First-principles data

B(CC(F)(F)F)Cl2, 100 °C
functional: B3LYP-D3(BJ)
ETS(oxide): 0.22 eV
reaction energy (oxide surface): -0.74 eV

orthorhombic gallium oxide bromide (GaOBr) (Pca2_1, No. 29)
functional: r²SCAN+rVV10
D_calc: 4.35 g/cm^3
energy relative to the most stable decomposition products: 5 meV atom⁻¹
cohesive energy (E_coh): 4.05 eV/atom

orthorhombic Zn3Be2Te5 (Imm2, No. 44)
functional: HSE06
computed VBM–CBM gap: 2.67 eV
expt.: Zn3Be2Te5 (alloy, F-43m): smallest direct gap 2.97 eV (film, doped, 295 K, optical absorption edge)

tetragonal NaBa2 (I4/mmm, No. 139)
functional: PBE
magnetic moment: 0.00 Bohr magnetons per atom

Sc4MgNi2Pd2 (I4/mmm)
functional: r2SCAN
D_calc: 5.68 g/cm^3
energy relative to the most stable decomposition products: 49 meV atom⁻¹
cohesive energy (E_coh): 4.49 eV/atom
electronic DOS g(EF): 0.66 per eV per atom

Si: the Si(001) surface with 1 As, 2 P and 2 H added, structure aac366
functional: PBEsol
E − E_initial: 0.79 eV

tetragonal LuRh2B2C (I4/mmm, No. 139)
functional: r2SCAN
enthalpy of formation: -0.61 eV/atom

Cu4TiSe4 (P-43m)
functional: r2SCAN
ε_elec from r2SCAN: 9.61

CuSe3I (Pmna), interstitial H
functional: the study of a defect (r²SCAN+rVV10, against HSE06's band edges)
ΔHf of the defect at EF = E_VBM + Eg/2 in its most favorable growth limit: 1.50 eV

cubic barium lithium fluoride (LiBaF3) (Pm-3m, No. 221)
functional: r²SCAN+rVV10
self-trapping energy for holes: 1.43 eV
position of the hole polaron level relative to the valence band edge: 4.05 eV
hole polaron hopping barrier: 0.21 eV

orthorhombic RhOF (Pmmn, No. 59)
functional: r²SCAN+D4
D_calc: 6.65 g/cm^3
energy relative to the most stable decomposition products: 62 meV atom⁻¹

tetragonal K2Sr2Ta3O10 (I4/mmm, No. 139)
functional: r2SCAN
V/N: 13.5 A^3/atom

rhombohedral KCuSc2S4 (R3m, No. 160), element: Cu, temperature: 600, vacancies: 0
functional: PET-MAD corrected by r²SCAN, by classical dynamics
remark: an upper limit
log₁₀ of the 600 K Cu self-diffusivity D* (defect-free lattice, may be an upper limit): -6.14 log₁₀ of cm²/s
log₁₀ σ_Cu (ionic, 600 K, perfect crystal, MD with DFT-corrected potential, value or upper limit): -1.74 S/cm

tetragonal TiSiAs (P4/nmm, No. 129), (001) surface plane
functional: r2SCAN
remark: on (001), nearest to As
energy barrier for dissociating gaseous H2 on the surface (r²SCAN): 0.89 eV
H2 dissociation TS energy (r2SCAN): 0.89 eV
E_ads(dissociated H2, adjacent fragments, r2SCAN): -0.45 eV

WTeSe (P-3m1)
functional: HSE06+D3
enthalpy of formation: -0.35 eV/atom

triclinic CsCuZrBr6 (P1, No. 1), element: Cu, temperature: 600, vacancies: 0
functional: PET-MAD, by classical dynamics
remark: an upper limit
log₁₀ of the copper tracer diffusion coefficient D* (or its upper limit) in the pristine crystal at 600 K, from MD with a universal interatomic potential: -6.07 cm²/s
log ionic conductivity log₁₀ σ_Cu at 600 K, or its upper bound, from universal-potential MD simulations of the ideal crystal: -2.12 S/cm

Ba(OH)I (Pnma)
functional: r²SCAN+rVV10
computed VBM–CBM gap: 4.71 eV

K2CuSb (Cmcm)
functional: r²SCAN+rVV10
D_calc: 3.45 g/cm^3
energy relative to the most stable decomposition products: 30 meV atom⁻¹
cohesive energy (E_coh): 2.58 eV/atom

CIPS (CuInP2S6) (Cc)
functional: r2SCAN
enthalpy of formation: -0.41 eV/atom

TbNi12B6 (R-3m), (12-32) surface, no spin
functional: r2SCAN
specific surface energy: 2.31 J/m2

cubic Rh3In3Sn4 (Im-3m, No. 229)
functional: r2SCAN
magnetic moment: 0.00 Bohr magnetons per atom

tetragonal lithium cesium tungstate (CsLiWO4) (I-4, No. 82)
functional: r2SCAN
enthalpy of formation: -2.42 eV/atom

Na3MoO3N (Pmn21)
functional: HSE06
computed VBM–CBM gap: 5.03 eV

zinc-doped GaSb with a dopant concentration of 10^20.27 cm⁻³, annealed at 450 °C after growth at 700 °C, an anion share of 0.7 and a hydrogen partial pressure of 10^−1 bar
functional: r²SCAN
log10 of the hole concentration in cm⁻³: 20.27
log10 of the compensating charge concentration in cm⁻³: 15.24
common logarithm of the solubility per cubic centimeter: 20.81
chemical potential excess over saturation: -0.439 eV